ZnCdO2 in P3m1, #156, (11-20)-oriented surface, 6.7 Å slab
functional: PBEsol0
calculated band gap: 3.0 eV

LiBi4Sb4InTe14 in P2/m, #10
functional: MACE-MPA-0+D3(BJ) (machine-learned potential)
bulk modulus: 39 GPa

Fe2SSe in P4mm, #99, two-dimensional structure, 1 layer thick
functional: DFT-LDA
density of states within about 0.2 eV of the Fermi level: 0.617 states/eV per atom

V2CSi in R-3m, #166
functional: DFT-LDA
density of states within about 0.4 eV of the Fermi level: 0.890 states/eV per atom

2H-WS2 in P63/mmc, neutral W vacancy, 24-atom cell, S-rich
functional: DFT-LDA
remark: doubtful: it includes the strain energy of another functional's geometry
defect formation energy: 3.6 eV

Hf7TiC5 in Cm
functional: GGA-PBEsol
density of states within about 0.4 eV of the Fermi level: 0.423 states/eV per atom
energy of mixing from Hf8C5 and Ti8C5 in the R-3m structure: 14.63 meV/atom

CuNiSb2 in P-3m1, #164, (10-10)-oriented surface, 7.0 Å slab
functional: AM05
work function: 4.5 eV

ZnCdMg4O6 in P2/m, #10, neutral vacancy on the O sublattice (V_O) (site 2 of 4), 24-atom supercell, referenced to the pure elements
functional: DFT-LDA
remark: doubtful: it includes the strain energy of another functional's geometry
defect formation energy: 4.7 eV

InS in P-6m2, neutral S interstitial, 32-atom cell
functional: HSE06@PBE
calculated widest gap near the Fermi level: 1.422 eV
calculated gap between filled and empty levels: 1.422 eV
observed: undoped InS (Pnnm): band gap 1.9 eV (single crystal, 300 K, optical measurements)

MoSi2C3 in P3m1, neutral C-on-Mo antisite (site 1 of 2), 48-atom cell, from the pure elements
functional: GGA-PBEsol
defect formation energy: 2.2 eV

Al2GaInN4 in Cm, #8, (0 1 0)-oriented surface, 6.5 Å slab
functional: PBE0@PBE
ionization potential: 6.7 eV

Ti2HfZrN4 in C2/m, #12
functional: RPBE
calculated band gap: 0.0 eV